Simulation summary

Q: What does r2SCAN meta-GGA give for rock-salt zirconium(IV) carbide (remark: doubtful: it includes the strain energy of another functional's geometry)?
A: The ΔE_f is -1.07 eV atom⁻¹.
As measured, it has a formation enthalpy of -207.1 kJ/mol (298 K).

Q: What does MACE-MPA-0 (machine-learned potential) give for Cu₂NaBr₃ (space group Cmcm)?
A: The ΔE_f is -0.78 eV atom⁻¹.

Task: estimate the DFT (PBE) result for B₆N₅P (space group Cm).
Answer: ΔE_f -0.73 eV atom⁻¹

Q: What does DFT (PBE) give for ordered TaSi₀.₅Ge₀.₅ (space group Pmm2)?
A: The ΔE_f is -0.20 eV atom⁻¹.

Task: estimate the SCAN result for TiGe (space group Fm3̄m).
Answer: ΔE_f -0.57 eV atom⁻¹

Task: estimate the SevenNet-0 (machine-learned potential) result for Ru₂Ba₃O₇ (space group I4/mmm).
Answer: ΔE_f -1.94 eV atom⁻¹

Q: What does SevenNet-0 (machine-learned potential) give for Ag₃Y (space group Fm3̄m)?
A: The ΔE_f is -0.25 eV atom⁻¹.

Task: estimate the DFT (PBE) result for NiCaOS (space group Pmmm).
Answer: ΔE_f -1.21 eV atom⁻¹

Q: What does DFT-LDA give for In₃Ni₂ (space group P3̄m1) (remark: doubtful: it includes the strain energy of another functional's geometry)?
A: The ΔE_f is -0.13 eV atom⁻¹.
In the lab, it shows a formation enthalpy of -103.6 kJ/mol, or -0.2147 eV/atom (298.15 K, experimental value quoted from Schmid).

Task: estimate the DFT (PBE) result for In₂GeS (space group R3m).
Answer: ΔE_f -0.18 eV atom⁻¹

Task: estimate the r2SCAN+rVV10 result for Fe₂BiAlO₆ (space group R3) (remark: doubtful: it includes the strain energy of another functional's geometry).
Answer: ΔE_f -1.86 eV atom⁻¹

Task: estimate the PBE+D3 result for Al₅In₂P₇ (space group I4̄m2) (remark: doubtful: it includes the strain energy of another functional's geometry).
Answer: ΔE_f -0.54 eV atom⁻¹